Ga4P2AsSb (P-42m) by SevenNet-0 (machine-learned potential) -> elastic modulus C44 29.68 GPa, isotropic Poisson ratio (VRH) 0.316, estimated Vickers hardness (empirical correlation) 3.863 GPa, isotropic aggregate VP 4.452 km/s, vt (polycrystal) 2.311 km/s, Debye temperature (elastic) 269.6 K
BeZn3Te4 (Cm) by PBE -> calculated min. direct gap 1.583 eV
Cd2HgSe3 (I-4m2) by r2SCAN -> calculated bandgap energy 0.41 eV
Au2Ni3Sn2 (Cm) by PET-OMat-S (machine-learned potential) -> cell volume per atom 16.9 Å³ per atom
ordered SnS1.25Se0.75, nanosheet, in-plane uniaxial ε = +1%, ⊥ shortest lattice translation, other dimensions kept constant by HSEsol -> calculated min. direct gap 1.742 eV
GeSi3O8 (C2), -1.5% uniaxial strain along [010] by optB88-vdW -> hole effective mass mh* harmonically averaged over directions 2.388 m₀, strain energy 0.438 meV/atom, uniaxial stress (tension positive) -0.555 GPa
Sn2ZrTiO6 (P4mm) by LDA -> lowest zone-centre optic mode frequency (negative when imaginary) -77.91 cm⁻¹
tantalum pentoxide (Cmmm) by PET-OMAD-S (machine-learned potential) -> lowest zone-centre optic mode frequency (negative when imaginary) 19.35 cm⁻¹
ZrTi2N3 (P-3m1), P = 7.5 GPa by LDA -> cell volume per atom 9.7 Å³ per atom
Ag5AuSn2 (Pm) by PBE -> electronic DOS in a window of about ±0.2 eV centered on the Fermi energy 0.263 states/eV per atom
Bi3Te2Se (P3m1), (0001) in-plane biaxial strain of -1% by LDA -> cell volume per atom 31.1 Å³ per atom
NaHSn2O5 (Cm) by PBE -> mass density 4.598 g cm⁻³, average distance from each atom to its closest neighbor 1.840 Å, unit-cell edge length a 19.44 Å, unit-cell edge length b 3.921 Å, c lattice constant 3.261 Å, cell angle beta (conventional cell) 97.41 °
NbCo2Ni (P4/mmm) by r2SCAN -> electronic DOS in a window of about ±0.2 eV centered on the Fermi energy 1.176 states/eV per atom, average Fermi velocity 2.712 10⁵ m/s, spin polarization near EF -55.37 %, highest spin magnetic moment among all atomic sites 1.854 μ_B
HfTaNb2N4 (R-3m) by MACE-MPA-0 (machine-learned potential) -> G_VRH 79.24 GPa, E_Hill 219.7 GPa, elastic modulus C11 438.1 GPa, elastic modulus C12 237.5 GPa, elastic modulus C13 299.1 GPa, elastic modulus C33 346.7 GPa
CaPbZr2O6 (P4mm) by PBE -> effective mass of electrons 0.50 m₀
SnTiN2Cl2 (Pmm2) by WC (remark: doubtful) -> effective mass of electrons 0.76 m₀
DyNiB4 (I4/mmm) by PBE -> unit-cell edge length a 7.526 Å, c lattice constant 8.509 Å [lab value: a = 7.536, c = 8.522 Å (298 K)]
ordered W0.5Mo0.5S2 (Pm) by GW (G0W0@PBEsol) -> calculated bandgap energy 1.20 eV [lab value: W0.5Mo0.5S2 (alloy, P63/mmc): band gap = 1.4 eV (photoluminescence at ambient conditions)]
VMoN2 (P4/mmm) by LDA -> electronic DOS in a window of about ±0.2 eV centered on the Fermi energy 0.796 states/eV per atom, average Fermi velocity 4.033 10⁵ m/s, highest spin magnetic moment among all atomic sites 0.001 μ_B
ZrTa3Nb4N8 (P3m1), (0001) in-plane biaxial strain of +1% by rev-vdW-DF2 -> electronic DOS in a window of about ±0.4 eV centered on the Fermi energy 0.240 states/eV per atom
tetragonal perovskite barium titanate, P = 4 GPa by GW (G0W0@PBE) -> calculated bandgap energy 3.32 eV [lab value: BaTiO3 (P4mm): band gap = 3.3 eV (n-type)]
NbPt2Si3 (Pmc21) by PBE (remark: doubtful: it includes the strain energy of another functional's geometry) -> formation energy -0.64 eV per atom
rhodium(III) sulfide (R-3c), P = 1.5 GPa by vdW-DF -> cell volume per atom 17.4 Å³ per atom [lab value: Rh2S3 (Pbcn) at ambient pressure: volume = 15.54 Å³/atom (diffraction)]
TiMoN2 (P-6m2) by PBE -> cell volume per atom 9.9 Å³ per atom
Ni3Sn4 (C2/m), (010) in-plane biaxial strain of -0.8% by PET-OMAD-S (machine-learned potential) -> cell volume per atom 17.3 Å³ per atom [lab value: unstrained Ni3Sn4 (C2/m): volume = 17.86 Å³/atom (diffraction)]
rock-salt zinc oxide (Fm-3m), ε_biax = +1% in the (001) plane, all other strains zero by PBEsol -> average distance from each atom to its closest neighbor 2.137 Å, distance from oxygen to the closest atom in its first coordination shell 2.137 Å, largest O–ligand distance in the first coordination shell 2.158 Å
MoWS2Se2 (P3m1) by MACE-MPA-0 (machine-learned potential) (remark: doubtful: it includes the strain energy of another functional's geometry) -> formation energy -0.69 eV per atom
Ba2TaIrO6 (P4/mmm), (001) in-plane biaxial strain of +3% by PBEsol -> cell volume per atom 14.0 Å³ per atom
zinc silicon nitride (P3m1), P = 1.5 GPa by PET-OMAD-S (machine-learned potential) -> lowest zone-centre optic mode frequency (negative when imaginary) 173.4 cm⁻¹
Cd3Zn3S5Se (Cm), ε_biax = +1% in the (001) plane, all other strains zero by PBEsol -> average distance from each atom to its closest neighbor 2.396 Å, distance from selenium to the closest atom in its first coordination shell 2.460 Å, largest Se–ligand distance in the first coordination shell 2.608 Å
ordered W0.5Mo0.5Se2 (P-6m2) by rev-vdW-DF2 -> effective mass of electrons 0.56 m₀
BaCa2F6 (P-3m1) by r2SCAN -> calculated bandgap energy 7.30 eV